orthorhombic ordered PbS0.75Se0.25 (space group Pmmm, no. 47) by PET-OMat-S (machine-learned potential) => volume 27.8 Å^3/atom
tetragonal MgNiO2 (space group I4_1/amd, no. 141), +2% equibiaxial strain in (001) by PBEsol (remark: not the ground state) => volume 9.3 Å^3/atom
trigonal AsSeCl (space group P3m1, no. 156), +3% equibiaxial strain in (0001) by r²SCAN+D4 => volume 25.0 Å^3/atom
tetragonal Ge3Si2C (space group I-4m2, no. 119), under 2.5 GPa by PBEsol => volume 17.5 Å^3/atom
hexagonal TaNiAl (space group P-6m2, no. 187) by r2SCAN => volume 14.3 Å^3/atom
CoNiSn4 (space group P4/mmm) by r²SCAN+rVV10 => volume 19.3 Å^3/atom
tetragonal NaInI4 (space group I-4, no. 82) by PBEsol => volume 47.2 Å^3/atom [experiment: NaInI4 (P21/c): volume = 42.34 Å³/atom (diffraction)]
tetragonal ordered Mg0.5Hg0.5F2 (space group P4/mmm, no. 123) by BLYP => volume 12.8 Å^3/atom
orthorhombic TiSn3O8 (space group Immm, no. 71) by MS-B86bl => volume 12.0 Å^3/atom
Ti4Zr (space group I4/m) by BEEF-vdW => volume 18.5 Å^3/atom
Sn3Ge2SiN8 (space group R3m), at 1.5 GPa by optPBE-vdW => volume 11.6 Å^3/atom
SrCa2Au3 (space group P4/mmm) by WC => volume 24.1 Å^3/atom
SrTe (space group F-43m) by PBEsol => volume 49.9 Å^3/atom
hexagonal RbIBr2 (space group P6_3/mmc, no. 194) by MACE-MPA-0 (machine-learned potential) => volume 55.9 Å^3/atom
monoclinic Sb3Al2AsN2P2 (space group Cm, no. 8) by PBEsol => volume 20.6 Å^3/atom
massicot (PbO), +1% equibiaxial strain in (100) by LDA => volume 18.5 Å^3/atom [experiment: unstrained PbO (Pbcm): volume = 19.30 Å³/atom (diffraction)]